First-principles data

According to DFT-r2SCAN, the (010) face of Ge2BiSbTe5 (Cm) (6.1 Å film) has a computed energy band gap of 1.1 eV.
According to DFT-PBE, PbCa3 (Pm-3m) has a computed energy band gap of 0.0 eV.
According to DFT (LDA), wurtzite-stannite MnCu2GeS4 has a computed energy band gap of 0.2 eV. Measurements on it find a band gap of 1.9 eV.
At the BLYP level, the (110) face of NbN (I41md) (7.1 Å film) shows a computed energy band gap of 0.1 eV. Measurements on bulk NbN (Fm-3m) find a band gap of 0 eV (a metal, no gap).
According to DFT-PBE, an isolated sheet of ZrHf2S6 (R-3) (2 layers) has a computed energy band gap of 1.1 eV.
According to RPBE, the (001) face of ordered Zr0.5Hf0.5O2 (P2/c) (10.6 Å film) has a computed energy band gap of 3.3 eV.
At the DFT-PBE level, RhCo (P-6m2) shows a computed energy band gap of 0.0 eV.
According to GLLB-SC, SnZnPAs (Cc) has a computed energy band gap of 0.6 eV.
At the DFT (LDA) level, a thin (10-10)-oriented layer of Zn (about 12 Å thick, with Ag for the outermost Zn) shows a computed energy band gap of 0.0 eV.
According to DFT-PBE, ordered Hf0.25Ti0.75O2 (I-42m) has a computed energy band gap of 2.5 eV.
At the PBE+D3(BJ) level, an isolated sheet of ordered W0.5Mo0.5S2 (C2/m) (1 layer) shows a computed energy band gap of 1.8 eV. Experiment gives W0.5Mo0.5S2 (alloy, P63/mmc) an optical gap of 1.87 eV (1 layer, reflectance contrast at room temperature).
At the DFT-PBEsol level, the (100) face of GaNi2Sb (Pmn21) (5.5 Å film) shows a computed energy band gap of 0.0 eV.
According to HSE06@PBE, an isolated sheet of AlN (P-6m2) (2 layers) has a computed energy band gap of 3.7 eV. As measured, bulk AlN (wurtzite, P63mc) has a band gap of 6.28 eV (300 K).
According to DFT (LDA), CuNiCo2 (C2/m) has a computed energy band gap of 0.0 eV.
At the vdW-DF-C09 level, the (100) face of triclinic V2CuO6 (13.3 Å film) shows a computed energy band gap of 0.0 eV.
At the HSE03 level, Li12Cl9I2Br (C2/m) shows a computed energy band gap of 4.7 eV.
At the DFT-PBEsol level, an isolated sheet of WZrS4 shows a computed energy band gap of 0.0 eV.
At the DFT-PBEsol level, the (010) surface of brookite TiO2 (Pbca) (4.6 Å film) shows a computed energy band gap of 3.3 eV. When bulk TiO2 (brookite, Pbca) is measured, the band gap is 3.2 eV (approximate).
At the B3LYP level, the (100) face of ordered Hf0.5Ti0.5O2 (C2/m) (18.3 Å film) shows a computed energy band gap of 4.0 eV. Experimentally, Hf0.5Ti0.5O2 (orthorhombic, Pbcn) has an optical gap of 3.42 eV (film, annealed, indirect allowed transition, XPS Hf:Ti 0.38:0.62, optical absorption).
According to DFT-PBE, the (111) surface of L12 ZnPt3 (Pm-3m) (6.8 Å film) has a computed energy band gap of 0.0 eV.
At the PBE0@PBE level, ordered GeS1.5Se0.5 (P1) shows a computed energy band gap of 4.0 eV.
At the DFT-r2SCAN level, the (010) face of SnSi2N4 (P21/m) (7.6 Å film) shows a computed energy band gap of 0.3 eV.
According to PW91, the (110) face of zincblende CdS (F-43m) (8.3 Å film) has a computed energy band gap of 1.7 eV. Measurements on bulk CdS (zincblende, F-43m) find a band gap of 2.4 eV (300 K, direct).
According to HSEsol, AlSc2N3 (P-3m1) has a computed energy band gap of 1.4 eV.
According to DFT-r2SCAN, ScLa3 (Imm2) has a computed energy band gap of 0.0 eV.
At the TPSS level, AlSc3O6 (R3) shows a computed energy band gap of 4.5 eV.
At the DFT-HSE06 level, AlCuTe2 (I-42d) shows a computed energy band gap of 1.9 eV. When it is measured, the band gap is 2.06 eV (approximate).
At the HSEsol level, an isolated sheet of PtS2 (P-3m1) (1 layer) shows a computed energy band gap of 2.7 eV. In experiments on PtS2 (1T layered, P-3m1), the band gap is 1.03 eV (few layers, film, 3.8 nm, 77 K, STS).
At the DFT (LDA) level, the (11-20) face of TaScC2 (R-3m) (6.3 Å film) shows a computed energy band gap of 0.0 eV.
According to optB88-vdW, Zr3CN2 (P-3m1) has a computed energy band gap of 0.0 eV.
At the HSEsol level, ordered Cs0.5Rb0.5KSe3 (Cm) shows a computed energy band gap of 1.5 eV.
At the HSE06@PBE level, InGaP2 (P3m1) shows a computed energy band gap of 1.4 eV. In the lab, Ga0.5In0.5P (alloy, F-43m) shows a band gap of 1.9 eV (298 K, direct, disordered, lattice-matched to GaAs, spectroscopic ellipsometry).